With CHGNet 0.3.0 (machine-learned potential), we obtain for TaTiAl8 [P2/m] a cell volume per atom of 17 A^3/atom.
Calculations on ordered Mg0.25Hg0.75O [P3m1] with PBE yield a cell volume per atom of 17 A^3/atom.
Calculations on pyrite-type zinc diselenide [Pa-3] with PBEsol yield a cell volume per atom of 20 A^3/atom.
Calculations on VSe2 (vanadium diselenide) [P-3m1] with PBE+D3(BJ) (remark: not the ground state) yield a cell volume per atom of 19 A^3/atom.
Calculations on PbSn2Sr [P4/mmm] with PBE yield a cell volume per atom of 30 A^3/atom.
When O5PTa (P21/c) is measured, the volume is 14.08 Å³/atom (diffraction). With PBEsol, we obtain for O5PTa [P4/nmm] a cell volume per atom of 12 A^3/atom.
With PBEsol, we obtain for Ga3AlP3As [R3m] a cell volume per atom of 21 A^3/atom.
Calculations on ordered CdS0.2Te0.8 [Cm] with PBE+D4 yield a cell volume per atom of 33 A^3/atom.
With PET-OMAD-S (machine-learned potential), we obtain for Al4AuPd [R-3m] a cell volume per atom of 18 A^3/atom.
Calculations on AlO4ScZn [R3m] with MACE-MPA-0 (machine-learned potential) yield a cell volume per atom of 11 A^3/atom.
Calculations on Mg3ZnO4 [P-43m] with PET-OMat-S (machine-learned potential) yield a cell volume per atom of 12 A^3/atom.
With PET-OMat-S (machine-learned potential), we obtain for GeSiSn [Imm2] a cell volume per atom of 26 A^3/atom.